DFT (r2SCAN) predicts that Br6 Na3 Y1 in P2_1/c, monoclinic has a calculated smallest direct band-gap energy E_g,dir of 4.83 eV.

When LiGaTe2 (I-42d) is measured, the band gap is 2.41 eV. HSEsol predicts that chalcopyrite LiGaTe2 in I-42d has a calculated smallest direct band-gap energy E_g,dir of 2.64 eV, a calculated density of 4.74 g/cm³ and a formation energy ΔE_cp relative to the most competing phases of -41 meV/atom.

hybrid DFT (HSE06) predicts that C4 Cu1 Rb3 in R-3m, rhombohedral has a calculated smallest direct band-gap energy E_g,dir of 4.15 eV, a calculated density of 2.79 g/cm³ and a formation energy ΔE_cp relative to the most competing phases of 322 meV/atom.

hybrid DFT (HSE06) predicts that Li6CaHfO6 in R3 has a calculated smallest direct band-gap energy E_g,dir of 6.74 eV.

hybrid DFT (HSE06) gives Br2 O1 Tl4 in I4/mmm, tetragonal a calculated smallest direct band-gap energy E_g,dir of 1.05 eV.

hybrid DFT (HSE06) predicts that TlHg2SbTe4 in C2 has a calculated smallest direct band-gap energy E_g,dir of 0.66 eV.

hybrid DFT (HSE06) predicts that K1 S3 Ta1 in Cc, monoclinic has a calculated smallest direct band-gap energy E_g,dir of 1.88 eV.

r²SCAN+U gives Cu1 F7 Li1 V1 in C2, monoclinic a calculated smallest direct band-gap energy E_g,dir of 0.88 eV.